| Compound | Symmetry | Case | Method | Remark | Result | experiment |
|---|---|---|---|---|---|---|
| YbP | Fm-3m, #225 | - | optB86b-vdW | - | B0 72 GPa | bulk modulus = 104 GPa (295 K, synchrotron powder X-ray diffraction under pressure) |
| Cr2GaC | P63/mmc, #194 | - | r²SCANh | - | spin contribution to the Cr magnetic moment 2.16 Bohr magnetons | - |
| Ba2HgS5 | Pnma, #62 | - | LDA | - | E_form -1.2 eV per atom | - |
| rock-salt ZrN | Fm-3m, #225 | - | optB86b-vdW | - | elastic stiffness coefficient c33 565 GPa; elastic stiffness coefficient c44 118 GPa; elastic stiffness coefficient c66 118 GPa | C44 = 138 GPa (295 K, neutron scattering) |
| Ga4SnS7 | Pc, #7 | - | r²SCAN, corrected for spin-orbit coupling | - | E_form -0.8 eV per atom | - |
| alpha-CsCl | Pm-3m | - | PET-OMAD, harmonic, on a structure that the potential relaxed and DFT didn't | without LO-TO splitting | highest phonon wavenumber at q = 0 (without LO–TO splitting) 91 1/cm | CsCl (Pm-3m): highest zone-centre phonon = 101 cm⁻¹ (film, far-infrared transmission) |
| CsOH | Cmc21 | - | HSE | - | calculated smallest direct band-gap energy Eg,dir 5.28 eV | - |
| Mn2SiO4 | Pnma, #62 | - | BLYP | - | B0 107 GPa | bulk modulus = 128 GPa (298 K, isothermal) |
| CeIn3 | Pm-3m | - | revPBE+D3 | - | E_form -0.4 eV per atom | formation enthalpy = -47.88 kcal/mol (AuCu3 type, 298 K, DTA) |
| CdSiP2 chalcopyrite | - | - | GGA-PBEsol | - | B0 83 GPa | bulk modulus = 97 GPa (chalcopyrite) |
| YVO4 | I41/amd, #141 | - | GGA-PBE | - | E_form -3.0 eV per atom | - |
| CaB6 | Pm-3m, #221 | - | r²SCAN+rVV10 | - | a 4.131 Å | a = 4.15 Å (CaB6 type (D21)) |
| rock-salt AgCl | - | using the r²SCAN-relaxed structure | B3LYP | - | calculated Eg 2.7 eV | band gap = 3.3 eV (rock-salt, indirect) |
| BaZnF4 | Cmc21, #36 | - | B3LYP | of the electrons alone, at long wavelengths | refr. index 1.51; Δn 0.0317 | refractive index = 1.4967 (at 589 nm, least principal value) |
| cubic Laves phase PrPt2 | - | - | B3LYP | - | a 7.907 Å | a = 7.709 Å |
| rock-salt TmTe | Fm-3m | 4f electrons in the valence | LDA+U | - | isotropic shear modulus 31.6 GPa; E (polycrystalline average) 77.1 GPa; isotropic Poisson's ratio 0.221; elastic stiffness coefficient c11 121 GPa; elastic stiffness coefficient c12 8.4 GPa; elastic stiffness coefficient c13 8.4 GPa | C11 = 102 GPa, C12 = 6 GPa |